First-principles data

| Compound | Symmetry | Case | Theory | Remark | Result | experimental value |
|---|---|---|---|---|---|---|
| Zr4TiMg5 | No. 123 | +1% biaxial strain in the (001) plane | PBEsol | - | volume 21 Å³/atom | - |
| Mg4PdAg2 | No. 166 | - | PET-OMat-S (machine-learned potential) | - | lowest optical phonon at the zone centre (negative if imaginary) 66.54 cm⁻¹ | - |
| Pt5NiAs | No. 123 | - | BEEF-vdW | - | net moment 0.0 μB/atom | - |
| HfSnPt2S8 | C2/c | - | PET-OMAD-S+D3(BJ) (machine-learned potential) | - | bulk modulus 48 GPa | - |
| Sr2VInAl2S8 | P-42m | - | PET-OMat-S (machine-learned potential) | - | volume 25 Å³/atom | - |
| Mn5CuGe2 | No. 38 | -1% uniaxial strain along [010] | PBEsol | - | volume 12 Å³/atom | - |
| VMnGaC | No. 186 | - | LDA | - | calculated band gap 0.0 eV | - |
| TiAsS4 | No. 10 | - | rev-vdW-DF2 | - | density of states within about 0.2 eV of the Fermi level 0.468 states/eV per atom | - |
| Ba2FeF6 | No. 139 | spins ferromagnetic | vdW-DF-cx | doubtful: it includes the strain energy of another functional's geometry | energy of formation -3.4 eV/atom | - |
| C6H12S2 | P-1 | - | M06-SX | - | calculated band gap 3.7 eV | - |
| MoNbV2C3 | R3m | - | MACE-MPA-0 (machine-learned potential) | - | volume 11 Å³/atom | - |
| InAl3As2Sb2 | P3m1 | - | r2SCAN | - | energy of formation -0.3 eV/atom | - |
| Ta2PtSi2 | No. 71 | - | r2SCAN | - | density of states within about 0.2 eV of the Fermi level 0.285 states/eV per atom; shear modulus (Hill average) 115.8 GPa; Young's modulus (Hill average) 298.7 GPa; Poisson's ratio (Hill average) 0.290; longitudinal speed of sound in a polycrystal 5.393 km/s; transverse speed of sound in a polycrystal 2.932 km/s | - |
| LiVPO5 | C2/m | - | LDA | - | net moment 0.1 μB/atom | - |
| Mg3Hg2S3Te2 | No. 119 | - | PET-MAD-S 1.6 (machine-learned potential) | - | energy of formation -0.9 eV/atom | - |
| CdSe | No. 166 | - | r2SCAN+D3(BJ) | - | mean electron mass 0.11 m_e | CdSe (phase not stated): electron mass = 0.13 m_e (300 K, zincblende and wurtzite not distinguished) |
| Sn2Cd2S3Se | No. 123 | - | PBEsol | - | density of states within about 0.2 eV of the Fermi level 0.172 states/eV per atom | - |
| SiO2 | Fd-3m | +4.5% uniaxial strain along [111], other dimensions held | LDA | - | calculated smallest direct gap 4.992 eV | unstrained SiO2 (P42/mnm): optical gap = 8.75 eV (single crystal, 290 K, optical absorption threshold) |
| HfTaSeTe3 | No. 6 | +2% biaxial strain in the (001) plane | HSE06 | - | density of states within about 0.2 eV of the Fermi level 0.361 states/eV per atom | - |
| Mn4SnSb3 | No. 187 | spins up-up-down | PBEsol | - | largest spin moment on one atom 2.696 μB; density of states within about 0.4 eV of the Fermi level 0.868 states/eV per atom; spin polarisation near the Fermi level -1.62 % | - |
| In3BiTe2 | No. 139 | - | MACE-MPA-0 (machine-learned potential) | - | volume 31 Å³/atom | - |
| ScNbO4 | No. 65 | -1.6% uniaxial strain along [100] | PBEsol | - | hole mass (harmonic mean over directions) 1.995 m_e; energy relative to the unstrained cell 4.309 meV/atom; uniaxial stress, positive in tension -7.004 GPa | - |
| BaAg2SbSi | No. 107 | - | LDA | - | volume 23 Å³/atom | - |
| Mo2VS6 | No. 12 | - | rev-vdW-DF2 | - | net moment 0.0 μB/atom | - |
| CH4N2O | No. 62 | at 2 GPa | HSE06+D3 | doubtful: two programs disagree under rVV10 | lattice constant a 7.036 Å; change in volume -10.04 % | - |
| MgCoFe2B | No. 123 | - | r2SCAN | - | volume 12 Å³/atom | - |
| Cs3NaNb4O12 | No. 229 | - | HSE06 | - | volume 13 Å³/atom | - |
| Cs3TaSe4 | No. 121 | - | GAM | - | energy of formation -0.9 eV/atom | - |
| Cs2MgZnAg2S4 | No. 21 | - | r2SCAN | - | onset of strong absorption (10 per μm) 3.624 eV; reflectance at 589 nm 15.62 %; refractive index at 589 nm 2.307; extinction coefficient at 589 nm 0.000; refractive index at 193 nm 1.885; extinction coefficient at 193 nm 1.314 | - |
| Fe6SnSi | No. 166 | - | PBEsol | - | calculated band gap 0.0 eV | - |
| Ba4Zn2Al | No. 166 | - | PBEsol | - | elastic constant C33 34.11 GPa; elastic constant C44 11.76 GPa; Poisson's ratio (Hill average) 0.234; longitudinal speed of sound in a polycrystal 2.658 km/s; transverse speed of sound in a polycrystal 1.566 km/s; elastic Debye temperature 155.5 K | - |
| CsRb3P2I10 | No. 25 | - | PBEsol | doubtful | mean electron mass 0.50 m_e | - |